First-principles data

formula	symmetry	system	lab value	theory	remark	volume [Å³/atom]
WAg₂Ni	#47	-	-	HSE06	-	15.1
KNaCs₂Se₂	#99	-	-	r2SCAN	-	40.5
CsK₂AsO₄	#121	at 5 gigapascals	-	r²SCAN+D4	-	17.9
Ca₂BN₂Cl	#166	-	Ca2BN2Cl (Pnma): volume = 16.94 Å³/atom (diffraction)	PET-OMAD-S (machine-learned potential)	-	17.2
Ru2Co2Ni	P2/m	-2% biaxial strain in the (001) plane	-	CHGNet 0.3.0 (machine-learned potential)	-	12.1
Ir₂RhTe₃S₆	#12	-	-	PBEsol	-	20.9
HfSeS₄	#2	-	-	HSE06+D3(BJ)	-	20.8
SiO₂	#46	-	SiO2 (P3121): volume = 12.58 Å³/atom (diffraction)	rigid-ion Morse (force field)	doubtful	19.0
Pb₄Sn₂S₂TeSe₃	#5	-	-	PET-OMat-S (machine-learned potential)	-	29.4
CrB-type ScSi	#63	at 5 gigapascals	-	LDA	-	16.5
ordered Sn₀.₈Ge₀.₁Si₀.₁	#82	-	-	GFN1-xTB (tight binding)	-	31.4
Mg4NiTl	I422	-	-	PET-OMat-S (machine-learned potential)	-	20.5
γ-TeO₂	#19	-2.4% [100] uniaxial strain	unstrained TeO2 (P212121): volume = 15.23 Å³/atom (diffraction)	MS0	-	15.8
CsNaMg₂As₂	#99	-	-	SCAN+rVV10	-	28.6
SrAgO₂	#123	-	-	r²SCAN+D3(BJ)-ATM	-	14.7
VSi	#198	-	-	PET-MAD-S 1.6 (machine-learned potential)	-	13.0